Simulation summary

We ran PET-OMAD-S (machine-learned potential) on a Ga_As center in La2Ir4AsP3 (No. 115) (1 out of 4) and found that its ΔE_sub is -0.14 eV. When the (010) surface of ZrCoGe (Pnma) (5.8 Å film) is calculated with MACE-MPA-0 (machine-learned potential), the surface energy is 2.06 J m-2. We ran DFT-PBEsol on Zr5NiZn4 (No. 123) and found that its V/N is 17.4 Å³/atom. We ran HSE06+D3(BJ) on a sheet of TiGeTe6 (C2/m) (2 layers) and found that its effective mass of electrons is 0.12 m0. When H3OBr (No. 160) is calculated with DFT (LDA), the effective mass of electrons is 0.37 m0. When SrPd2ZnAl (I-4m2) is calculated with r2SCAN+D3(BJ)-ATM, the ΔEf is -0.64 eV/atom. When Hf2Ta2C3N (Pmmm) is calculated with MS1, the density of states within about 0.4 eV of the Fermi energy is 0.218 states/eV per atom. We ran PET-MAD-S 1.6 (machine-learned potential) on CaInF6 (No. 225) and found that its ΔEf is -2.86 eV/atom. We ran hybrid DFT (HSE06) on the (010) surface of Cd3HgO4 (Pmn21) (12.7 Å film) and found that its ionization energy is 6.50 eV. We ran hybrid DFT (HSE06) on an Au_Pt center in L12-ordered Fe3Pt (1 out of 8) (remark: doubtful: it includes the strain energy of another functional's geometry) and found that its ΔE_sub is 0.04 eV. When Zr2AlN(11-20) (No. 166) (d_slab = 8.0 Å) is calculated with hybrid DFT (HSE06), the density of states within about 0.2 eV of the Fermi energy is 0.429 states/eV per atom. When a Co_Fe center (3-fold site) in Fe5B2Si (No. 140) (1 out of 20) is calculated with PET-OMat-S (machine-learned potential), the ΔE_sub is 0.07 eV. When a Se_Li center in ilmenite LiNbO3 (1 out of 8) is calculated with hybrid DFT (HSE06), the calculated largest energy gap near the Fermi level is 2.076 eV, the calculated gap between the highest occupied and lowest unoccupied levels is 0.000 eV, the net spin magnetic moment per cell is 1 Bohr magnetons and the highest spin moment of any atom is 0.364 Bohr magnetons. In the lab, undoped LiNbO3 (trigonal, R3c) shows a band gap of 4.2 eV (single crystal). When a neutral Al vacancy (next to 3 As and 1 Sb) in Al6PAs4Sb (Pm) (24-atom cell) is calculated with HSE12 (remark: doubtful), the calculated largest energy gap near the Fermi level is 0.737 eV, the net spin magnetic moment per cell is 0.996 Bohr magnetons and the highest spin moment of any atom is 0.283 Bohr magnetons. We ran DFT (LDA) on a Br_Te center in Zr3Te2 (No. 139) (1 out of 10) and found that its density of states within about 0.4 eV of the Fermi energy is 0.720 states/eV per atom. We ran DFT (r2SCAN) on RhPSe (No. 198) and found that its a-axis lattice constant is 5.825 Å, its D_calc is 7.154 g/cm^3, its mean nearest-neighbour (NN) spacing is 2.326 Å and its minimum distance between any two atoms is 2.306 Å. Measurements on it find a = 5.795 Å (pyrite type, 298 K, ordered) and a density of 7.26 g/cm³ (pyrite type, 298 K, ordered, X-ray density). When Cr8BC3 (No. 89) is calculated with TPSS (remark: doubtful: it includes the strain energy of another functional's geometry), the energy relative to the composition-weighted average of Cr2B and Cr2C in their I4/mcm forms is 1.751 meV/atom. When a neutral Mg_Sr center in SrMg5Bi4 (No. 164) (calculated in a cell of 40 atoms) is calculated with PBE0, the calculated largest energy gap near the Fermi level is 0.828 eV and the calculated gap between the highest occupied and lowest unoccupied levels is 0.828 eV. We ran DFT (r2SCAN) on a Co_Pt center (site 1 of 3) in Sr2Pt4Ga3As (No. 21) (1 out of 12) (remark: doubtful: the cells may differ in a second way, such as a distortion that only some of them made, so their differences needn't come from the stated change) and found that its a-axis lattice constant is 6.250 Å and its length of lattice vector b is 6.350 Å. We ran PBEsol+U on Mg3Nb6O11 (No. 164) and found that its calculated gap between the highest occupied and lowest unoccupied levels is 0.148 eV. We ran hybrid DFT (HSE06) on the (010) surface of LaYCo2 (Amm2) (10.0 Å film) and found that its density of states within about 0.2 eV of the Fermi energy is 0.420 states/eV per atom. When Pd(111) (d_slab = 17.9 Å) is calculated with r2SCAN+rVV10, the work function φ is 5.33 eV. In the lab, it shows a work function of 5.67 eV ((111) face, from a review of measurements). When MgPd4Zn3 (P4/mmm) is calculated with HSE12, the density of states within about 0.4 eV of the Fermi energy is 0.202 states/eV per atom, the shear modulus (VRH average) is 58.36 GPa, the VRH Young's modulus is 152.7 GPa, the C11 is 197.8 GPa, the C12 is 96.80 GPa and the C13 is 111.4 GPa. When Sr2Ag (No. 140) is calculated with HSE12s, the density of states within about 0.2 eV of the Fermi energy is 0.751 states/eV per atom. We ran hybrid DFT (HSE06) on CdHgZnSe3(010) (No. 8) (d_slab = 10.5 Å) and found that its ionization energy is 6.07 eV. We ran HSE12s on Fe4Pt2Pd3 (C2/m) and found that its calculated band-gap energy is 0.00 eV. We ran DFT-PBEsol on ScZrGe(001) (No. 129) (d_slab = 15.0 Å) and found that its density of states within about 0.2 eV of the Fermi energy is 0.720 states/eV per atom. When La4Cu8Ge2SbP5 (No. 42) is calculated with MACE-MPA-0 (machine-learned potential), the isotropic aggregate VS is 2.408 km/s and the θD from the mean sound velocity is 306.6 K. When CoCu3Al6(11-20) (No. 156) (d_slab = 6.1 Å) is calculated with hybrid DFT (HSE06), the density of states within about 0.2 eV of the Fermi energy is 0.305 states/eV per atom. We ran MACE-MPA-0 (machine-learned potential) on Co2PtAl3 (No. 123) (remark: doubtful: it relaxed to a cell whose proportions differ from the given one's by over 8%) and found that its softest optical mode frequency at q = 0 (negative if unstable) is 88.13 cm^-1. When BaSr3Zn2(110) (No. 12) (d_slab = 12.8 Å) is calculated with HSEsol, the work function φ is 2.58 eV. When Mg6STe4Se (No. 5) is calculated with PET-OMat-S (machine-learned potential), the V/N is 24.3 Å³/atom.